Computed values

At the HSE06 level, Hf1 O4 Zr1 in I-4m2, No. 119 (-1.5% biaxial strain parallel to (001)) shows a theoretical smallest valence-to-conduction band gap at the same k-point of 6.120 eV.
At the HSE12 level, Ba1 Bi2 Ca1 Zn1 in Cmc21, No. 36 (+1% biaxial strain parallel to (001)) shows a theoretical smallest valence-to-conduction band gap at the same k-point of 0.594 eV.
Measurements on unstrained In1 Na1 O2 (R-3m) find a band gap of 3.85 eV (powder, diffuse reflectance). According to r2SCAN, In1 Na1 O2 in P63/mmc, No. 194 (lattice parameters set to NaYO2 values) has a theoretical smallest valence-to-conduction band gap at the same k-point of 2.097 eV.
According to optB88-vdW, MgB2C2 in Pnnm (+3.6% shear strain between [010] and [001]) has a theoretical smallest valence-to-conduction band gap at the same k-point of 1.887 eV.
At the HSE06 level, HgIn4P4Se in R3m shows a theoretical smallest valence-to-conduction band gap at the same k-point of 1.006 eV.
At the B1WC level, Cd1 Hg3 Te8 Zn4 in P3m1, No. 156 shows a theoretical smallest valence-to-conduction band gap at the same k-point of 0.779 eV.
According to GW (G0W0 from HSE06), CsTlIn2Cl4 in P2/m has a theoretical smallest valence-to-conduction band gap at the same k-point of 4.065 eV.
At the r2SCAN level, Hg2 Se1 Te5 Zn4 in P3m1, No. 156 (remark: doubtful: the gap is so narrow that the bands may be crossed or inverted) shows a theoretical smallest valence-to-conduction band gap at the same k-point of 0.096 eV.
At the HSE06 level, As4 Ge1 Mg2 Sn1 in I-4, No. 82 (lattice parameters set to Cd2SnGeAs4 values) shows a theoretical smallest valence-to-conduction band gap at the same k-point of 1.259 eV.
Experiment gives Ge0.75Sn0.25S (Pnma) a smallest direct gap of 1.43 eV (nanostructure, diffuse reflectance). At the GW (G0W0 from HSE06) level, SnGe3S4 in Pm shows a theoretical smallest valence-to-conduction band gap at the same k-point of 1.925 eV.
According to r2SCAN0, I1 K1 O6 Pt1 in P312, No. 149 (+1.5% biaxial strain parallel to (11-20)) has a theoretical smallest valence-to-conduction band gap at the same k-point of 4.870 eV.
In the lab, Mg1 O2 Zn1 (alloy, P63mc) shows a band gap of 4.5 eV (film). At the LDA level, Mg1 O2 Zn1 in P4/mmm, No. 123 (uniaxial strain ε = +0.5% along [110]) shows a theoretical smallest valence-to-conduction band gap at the same k-point of 3.130 eV.
Experiment gives unstrained CuInTe2 (I-42d) a band gap of 0.95 eV. According to r2SCAN, CuInTe2 in I-42d (-1% biaxial strain in the (110) plane) has a theoretical smallest valence-to-conduction band gap at the same k-point of 0.437 eV.
According to HSE06, Cd5 S2 Se2 Te1 in R3m, No. 160 has a theoretical smallest valence-to-conduction band gap at the same k-point of 0.758 eV and a direction-averaged hole mass mh (harmonic mean) of 0.330 m₀.
At the HSE06@PBE level, Ca1 P2 Zn2 in P-3m1, No. 164 (+3% biaxial strain parallel to (0001)) shows a theoretical smallest valence-to-conduction band gap at the same k-point of 1.311 eV.
According to DD-r2SCANH, In3GaP3As in Amm2 (+1% biaxial strain in the (001) plane) has a theoretical smallest valence-to-conduction band gap at the same k-point of 1.235 eV.